At the LDA level, GaAlO3 [R-3] (at 12 GPa) shows a theoretical lowest direct band-gap energy E_dir of 4.879 eV. In the lab, GaAlO3 (alloy, R-3c) shows a band gap of 6.45 eV (film, XPS energy-loss onset).
At the PBE level, rutile-type ZrO2 shows a ΔEf of -3.38 eV per atom. Experiment gives ZrO2 (phase not stated) a formation enthalpy of -258.2 kcal/mol (298 K).
According to LDA, SnF2Br2 [Cmmm] has an effective mass of electrons of 0.39 mₑ.
According to PET-MAD-S 1.6 (machine-learned potential), NbW2Mo [Cmm2, no. 35] (biaxial ε∥ = -3%, (010) plane) has an elastic strain energy of 32.76 meV atom⁻¹ and a mean in-plane stress σ∥ (positive = tensile) of -11.01 GPa.
According to rSCAN, W2VN3 [Immm, no. 71] (remark: not the ground state) has a total magnetic moment per atom of 0.35 μB/atom.
At the rigid-ion Morse (force field) level, MgZnO2 [R-3m, no. 166] (-2.4% [1-100] uniaxial strain) shows a mean atomic volume of 9.2 Å3/atom.
At the GFN1-xTB (tight binding) level, Ga6AsN5 [P31m, no. 157] ((0001) in-plane biaxial strain of +1.6%, no out-of-plane cell relaxation) shows an elastic strain energy of 4.573 meV atom⁻¹ and a mean in-plane stress σ∥ (positive = tensile) of 3.094 GPa.
According to PBEsol, ScInN2 [P4/mmm, no. 123] has an incompressibility of 194 GPa.
According to HSE06@PBE, LiBa2ReO6 [Fm-3m, no. 225] (constrained to the LiSr2ReO6 lattice) has a theoretical electronic band gap of 3.60 eV.
At the PBE level, C15 CaPd2 [Fd-3m, no. 227] (1.5 GPa) shows a DOS within ~0.2 eV of EF of 0.573 states/eV per atom.
At the PET-OMat-S (machine-learned potential) level, Sn2Ge2SeTe3 [Cm] (-1.6% uniaxial strain along [001]) shows a mean atomic volume of 29.6 Å3/atom.
According to PBE, an atomically thin sheet of PbPS3 (constrained to the SnPS3 lattice) has a mean nearest-neighbour distance of 2.238 Å, an out-of-plane distance between the outermost atoms of 3.430 Å and an average nearest-neighbor distance at the 6-coordinate Pb site of 3.022 Å.
According to PBE, SiGe [Cm, no. 8] (remark: doubtful) has an effective mass of electrons of 0.25 mₑ.
At the r2SCAN level, Mn2SSe [R-3m] shows a mean atomic volume of 18.5 Å3/atom.
According to PET-OMat-S (machine-learned potential), Cr4GaS8 [F-43m, no. 216] has a mean atomic volume of 18.7 Å3/atom.
At the optB88-vdW level, In2Ga3Sb5 [Imm2, no. 44] (-1.2% [100] uniaxial strain) shows a σ (uniaxial, tension positive) of -0.752 GPa.